Calculated properties

We ran r2SCAN meta-GGA on rhombohedral Ni3TeO6 in R3, No. 146 (under biaxial strain of -2% in the (0001) plane) and found that its calculated band gap is 1.66 eV. Experimentally, Ni3TeO6 (R3) has an optical gap of 2.6 eV (roughly, the onset of strong interband transitions, at 4.2 and 300 K, from optical transmittance, on a single crystal).

When trigonal NbMo3SSe7 in P3m1, No. 156 is calculated with GFN1-xTB (tight binding), the density of states within about 0.4 eV of the Fermi energy is 0.294 states/eV per atom.

When rhombohedral LiMnPO4 in R-3, No. 148 is calculated with PET-OMat-S (machine-learned potential) (remark: not the ground state), the mean atomic volume is 12.3 A^3/atom. Experiment gives LiMnPO4 (Pnma) a volume of 10.81 Å³/atom (diffraction).

When 2H-SiC in P63mc (at 15 GPa) is calculated with DFT (PBEsol), the total (electronic + ionic) dielectric constant is 10.3. In the lab, SiC (phase not stated) at ambient pressure shows a static permittivity of 9.7 (298 K).

When cubic CaB6 in Pm-3m, No. 221 is calculated with DFT (PBEsol) (remark: without LO-TO splitting), the highest Γ-point phonon frequency is 1286 cm^-1. Experimentally, CaB6 (Pm-3m) has a highest zone-centre phonon of 1279 cm⁻¹ (powder, Raman at ambient pressure).

When clinoenstatite (MgSiO3) in P2_1/c, No. 14 (under biaxial strain of +1.6% in the (010) plane) is calculated with PBE+D3(BJ) (remark: doubtful), the hole effective mass (harmonic mean over directions) is 6.452 m₀.

When hexagonal WN in P-6m2, No. 187 is calculated with optB88-vdW, the mean atomic volume is 10.3 A^3/atom. Measurements on WN (P-6m2) find a volume of 10.23 Å³/atom (diffraction).

We ran MACE-MPA-0 (machine-learned potential) on cubic Mo4InS8 in F-43m, No. 216 and found that its lowest optical-branch frequency at the BZ center (negative for an imaginary mode) is 87.31 cm^-1.

We ran DFT-LDA on Bi2Te3 in R-3m (-1.5% biaxial strain in the (0001) plane) and found that its calculated minimum vertical band gap is 0.249 eV. Experimentally, unstrained Bi2Te3 (R-3m) has a smallest direct gap of 0.18 eV.

We ran DFT-LDA on monoclinic Ga3Al3N2P4 in Cm, No. 8 (under biaxial strain of +1.6% in the (010) plane) and found that its distance from phosphorus to the furthest atom in its first coordination sphere is 2.465 Å and its lattice strain perpendicular to the (010) planes is -1.000 %.

We ran B3LYP on trigonal In3GaTe2Se2 in P3m1, No. 156 (under biaxial strain of +2% in the (0001) plane) (remark: doubtful: the step to a band edge, which was taken from another method's bands, may not hold here) and found that its calculated band gap is 0.36 eV.

When tetragonal HfGeO4 in P-42_1m, No. 113 (under biaxial strain of +1.2% in the (001) plane) is calculated with DFT (PBEsol), the me* is 0.40 m₀.

We ran PBE0@PBE on BiTaO4 in Pmn21 and found that its calculated minimum vertical band gap is 4.804 eV. Experiment gives BiTaO4 (P-1) a band gap of 2.77 eV (powder, UV-visible diffuse reflectance).

When tetragonal LiZnPO4 in I-4, No. 82 (uniaxially strained by +1% along [001]) is calculated with HSE06@PBE, the calculated minimum vertical band gap is 7.072 eV.

We ran DFT (PBEsol) on monoclinic SrSn2O3 in P2_1/m, No. 11 and found that its me* is 0.61 m₀.

When tetragonal Li2HgSiTe4 in I-42m, No. 121 is calculated with DFT (PBE) (remark: doubtful: it includes the strain energy of another functional's geometry), the heat of formation is -0.46 eV per atom.

When monoclinic Hf5N5O2 in C2/m, No. 12 is calculated with DFT (PBE), the calculated band gap is 0.00 eV.

We ran HSE06 hybrid DFT on tetragonal Pb3Se2Te in I4/mmm, No. 139 and found that its calculated minimum vertical band gap is 0.673 eV.

We ran AM05 on monoclinic Pd3Ni5 in Pm, No. 6 (under biaxial strain of -1.2% in the (001) plane) and found that its magnetic moment is 0.54 μB per atom.

We ran DFT (PBEsol) on beta-Co (in the ferromagnetic phase) and found that its density of states within about 0.4 eV of the Fermi energy is 1.138 states/eV per atom, its DOS spin polarization near EF is -61.98 % and its largest local magnetic moment (spin contribution) is 1.630 μB. Experimentally, Co (cubic close-packed (fcc), nanocrystalline, Fm-3m) has an ordered moment of 1.8 μB (film, 21.6 nm, for Co, 300 K, SQUID magnetometry).

We ran LDA+U on rhombohedral SbFeO3 in R3c, No. 161 (under biaxial strain of +0.5% in the (0001) plane) and found that its magnetic moment is 0.00 μB per atom.

When tetragonal CdZnTe2 in P-4m2, No. 115 (uniaxially strained by +0.8% along [001]) is calculated with MS2, the hole effective mass (harmonic mean over directions) is 0.201 m₀, the E_strain is 0.188 meV per atom and the applied uniaxial stress (σ > 0 for tension) is 0.269 GPa.

We ran LAK on a free-standing 2D crystal of PbSe (biaxial strain ε∥ = +2%) and found that its IP is 4.73 eV.

We ran DFT (PBE) on orthorhombic ScInS2Te in Imm2, No. 44 and found that its bulk modulus K is 12 GPa.

When hexagonal HfWN2 in P-6, No. 174 is calculated with PET-MAD-S 1.6 (machine-learned potential), the lowest optical-branch frequency at the BZ center (negative for an imaginary mode) is 143.3 cm^-1.

We ran HSE06@PBE on triclinic Li4AlGa3O8 in P1, No. 1 (+2.4% (001) biaxial strain, out-of-plane dimension fixed) and found that its calculated band gap is 5.29 eV.

When Sb2S2Te in I4/mmm (at 6 GPa) is calculated with DFT-LDA (remark: doubtful), the density of states within about 0.2 eV of the Fermi energy is 0.122 states/eV per atom.

We ran DFT-LDA on trigonal Mo3RuNi2Si3 in P3m1, No. 156 and found that its density of states within about 0.2 eV of the Fermi energy is 0.317 states/eV per atom.

When orthorhombic Pt3Pd in Cmmm, No. 65 is calculated with DFT (PBEsol), the mean atomic volume is 14.9 A^3/atom.

When orthorhombic BaSrCu2O4 in Amm2, No. 38 (uniaxially strained by -1.6% along [100]) is calculated with DFT (PBEsol), the density of states within about 0.2 eV of the Fermi energy is 0.180 states/eV per atom.

When rhombohedral LaYSc2O6 in R32, No. 155 is calculated with DFT-LDA, the hole effective mass (harmonic mean over directions) is 0.798 m₀.

When GeSi3C4 in Cm is calculated with r2SCAN+SOC (remark: doubtful: it includes the strain energy of another functional's geometry), the heat of formation is 0.68 eV per atom.